At the PBEsol level, magnesium lead aluminum oxide (MgPbAl₄O₈) (No. 216) (remark: without LO-TO splitting) shows a highest-frequency Γ mode without LO–TO splitting of 802 cm^-1. According to PBEsol, zirconium molybdenum nitride (ZrMoN₂) (No. 123) (remark: without LO-TO splitting) has a highest-frequency Γ mode without LO–TO splitting of 518 cm^-1. At the PBEsol level, an ultrathin sheet of molybdenum tungsten sulfide (MoW₂S₆) (remark: without LO-TO splitting) shows a highest-frequency Γ mode without LO–TO splitting of 454 cm^-1. According to SCAN, β-GaNi (remark: without LO-TO splitting) has a highest-frequency Γ mode without LO–TO splitting of 214 cm^-1. At the LDA level, WZ aluminium arsenide (remark: without LO-TO splitting) shows a highest-frequency Γ mode without LO–TO splitting of 363 cm^-1. Measurements on AlAs (zinc blende, F-43m) find a highest zone-centre phonon of 363 cm⁻¹ (Raman). At the SevenNet-l3i5 (machine-learned potential) level, an ultrathin sheet of niobium disulphide (same cell size and shape as NbSe₂) (remark: without LO-TO splitting) shows a highest-frequency Γ mode without LO–TO splitting of 333 cm^-1. At the PBEsol level, magnesium zinc oxide (Mg₅ZnO₆) (No. 157) (pressurized to 10 GPa) (remark: without LO-TO splitting) shows a highest-frequency Γ mode without LO–TO splitting of 602 cm^-1. According to MACE-MPA-0 (machine-learned potential), WC-type niobium mononitride (No. 187) (biaxially strained by -1.6% in the (0001) plane) (remark: without LO-TO splitting) has a highest-frequency Γ mode without LO–TO splitting of 576 cm^-1.